First-principles data

In experiments on unstrained CoAl (Pm-3m), the band gap is 0 eV (metallic, no gap). With GW (G0W0 from PBEsol), we obtain for B2 CoAl (Pm-3m) (+3.6% shear strain between [110] and [001]) a calculated band gap of 0.0 eV.

With PBEsol+SOC, we obtain for cubic BaSrCrTaO6 (F-43m) (under 8 GPa) (remark: not the ground state) a largest spin moment on one atom of 2.632 μB and a largest orbital moment on one atom, in size of 0.044 μB.

With SOGGA, we obtain for TaTiNb4Si4 (P4/m) (+0.5% biaxial strain in the (001) plane) a volume of 15 Å³ per atom.

Calculations on orthorhombic cobalt digermanide (Pnnm) with DFT-r2SCAN yield a density of states within about 0.2 eV of the Fermi level of 0.411 states/eV per atom, a Drude plasma energy (mean over directions) of 4.683 eV, a resistivity times mean free path, ρλ (mean over directions) of 13.35 10⁻¹⁶ Ω m² and an energy relative to the I4/mcm structure of 21.36 meV/atom.

With optB88-vdW, we obtain for tetragonal Ta6Zn2AlIn3 (I4mm) a density of states within about 0.4 eV of the Fermi level of 0.446 states/eV per atom.

With DFT-HSE06, we obtain for rhombohedral KNa2Cu3P2 (R-3m) a mean electron effective mass of 0.33 electron masses.

With PET-MAD-S 1.6+D3(BJ) (machine-learned potential), we obtain for Be4Mg3Se2Te5 (R3m) a formation energy of -0.7 eV per atom.

Calculations on rhombohedral KIrS2 (R-3m) with TASK yield a mean electron effective mass of 0.53 electron masses.

With DFT-HSE06, we obtain for tetragonal SrPd2As2 (I4/mmm) a density of states within about 0.2 eV of the Fermi level of 0.319 states/eV per atom.

In the lab, ZrSe2 (P-3m1) shows a smallest direct gap of 1.61 eV. Calculations on monoclinic zirconium diselenide (P21/m) with GFN1-xTB (tight binding) (remark: doubtful: it relaxed to a cell whose proportions differ from the given one's by over 8%) yield a calculated smallest direct gap of 0.618 eV.

With rev-vdW-DF2, we obtain for hexagonal TaNb5N6 (P-62m) a formation energy of -1.4 eV per atom.

When Zn (P63/mmc) is measured, the volume is 15.21 Å³/atom (diffraction). Calculations on face-centered cubic zinc with DFT-HSE06 yield a volume of 15 Å³ per atom.

Calculations on rhombohedral Ag8SF6 (R-3) with DFT-PBEsol yield a formation energy of -0.8 eV per atom.

With DFT-PBEsol, we obtain for orthorhombic TaWRu3 (Cmcm) a volume of 15 Å³ per atom.

With DFT-PBEsol, we obtain for tetragonal YScO2S (P4mm) a static dielectric constant of 14.

Calculations on monoclinic Ir3Si2 (C2/m) with DFT (LDA) yield a density of states within about 0.4 eV of the Fermi level of 0.228 states/eV per atom.

With optB86b-vdW, we obtain for monoclinic SnSi6C (Cm) (remark: doubtful: it includes the strain energy of another functional's geometry) a formation energy of 0.2 eV per atom.

With DFT-r2SCAN, we obtain for cubic CaYIr4 (F-43m) a formation energy of -0.7 eV per atom.

Calculations on rhombohedral CdZn3O4 (R3m) with DFT-PBEsol (remark: without LO-TO splitting) yield a highest zone-center phonon frequency of 566 cm⁻¹.

With DFT-r2SCAN, we obtain for HfTiNbIn (P4mm) a density of 9.172 g/cm³, a mean distance to the nearest neighbour of 2.879 Å, a lattice constant a of 3.432 Å, a lattice constant c of 6.672 Å and a mean distance from the In site to its 14 nearest neighbours of 3.189 Å.

With DFT-r2SCAN, we obtain for LaNiSi2 (R3m) a formation energy of -0.7 eV per atom.

With evGW0@PBEsol, we obtain for monoclinic HfSn2S5Se (Cm) (ε_[001] = -1.5%, uniaxial) a calculated band gap of 1.4 eV.

Calculations on tetragonal Cs2Li4Br5Cl (I-42m) with DFT-r2SCAN (remark: without LO-TO splitting) yield a highest zone-center phonon frequency of 375 cm⁻¹.

With PET-MAD-S 1.6 (machine-learned potential), we obtain for orthorhombic CaMgC4 (Cmmm) a lowest optical phonon at the zone centre (negative if imaginary) of -126.9 cm⁻¹.

Calculations on orthorhombic Cs2Co4Se3S (Amm2) with optB86b-vdW yield a density of states within about 0.2 eV of the Fermi level of 0.813 states/eV per atom, a spin polarisation near the Fermi level of 37.97 % and a largest spin moment on one atom of 0.742 μB.

Calculations on Zr3CuZn2 (P4/mmm) with WC yield a density of states within about 0.2 eV of the Fermi level of 0.875 states/eV per atom.

With DFT-r2SCAN, we obtain for orthorhombic HfTi2Zr6Ag3 (Cmmm) a calculated band gap of 0.0 eV.

Experimentally, Bi2Te3 (rhombohedral tetradymite, R-3m) at ambient pressure has a band gap of 0.13 eV (earlier experiments). With M06-2X, we obtain for tellurobismuthite (bismuth telluride) (under 4.5 GPa) a calculated band gap of 2.9 eV.

With r2SCAN+D3(BJ), we obtain for trigonal ScPd2AgGa2 (P-3m1) a calculated band gap of 0.0 eV.

Calculations on cubic LaYGaAl (F-43m) with PET-OMAD-S (machine-learned potential) (remark: without LO-TO splitting) yield a highest zone-center phonon frequency of 226 cm⁻¹.

Calculations on trigonal Hf2Nb4CN5 (P3m1) with MS1 yield a density of states within about 0.4 eV of the Fermi level of 0.361 states/eV per atom.

Calculations on trigonal BaSr2S3 (P-3m1) with DFT-r2SCAN yield a formation energy of -2.4 eV per atom.